compound  space group  method  result  measured
orthorhombic PbTiSnO6  Pca21  HSE06  calculated minimum direct band gap 2.60 eV; calculated band-gap energy (incl. SOC) 2.60 eV  -
rhombohedral RbKBi(BO3)(CO3)  R-3m  HSE06  calculated minimum direct band gap 4.76 eV  -
triclinic Cs7SiAs7S15  P1  HSE06  calculated minimum direct band gap 2.77 eV  -
monoclinic LiCuSiS3  Cc  HSE06  calculated minimum direct band gap 3.29 eV  -
Hg2ZnBeS4  I-4  HSE06  calculated minimum direct band gap 2.07 eV; calculated band-gap energy (incl. SOC) 2.06 eV  -
tetragonal Na3TaS4  P-421c  HSE06  calculated minimum direct band gap 3.18 eV  -
orthorhombic Ca5Pb2O8  Immm  HSE06  calculated minimum direct band gap 2.86 eV  -
orthorhombic MoO3  P212121  HSE06  calculated minimum direct band gap 3.77 eV  MoO3 (orthorhombic alpha-MoO3, Pnma): smallest direct gap 3.2 eV (nanostructure, diffuse reflectance spectroscopy)
orthorhombic RbInTeSe  Ima2  HSE06  calculated minimum direct band gap 2.61 eV; calculated band-gap energy (incl. SOC) 2.18 eV  -
orthorhombic Fe2Ga5N7  Imm2  r²SCAN  calculated minimum direct band gap 1.77 eV  -
CuVS3  Pnma  r2SCANh  calculated minimum direct band gap 0.80 eV; mass per unit volume 3.88 g/cm³; energy relative to competing phases 131 meV atom⁻¹  -
monoclinic Ca2La2NiO6(O2)  P21/c  HSE06  calculated minimum direct band gap 2.82 eV; calculated band-gap energy (incl. SOC) 2.76 eV  -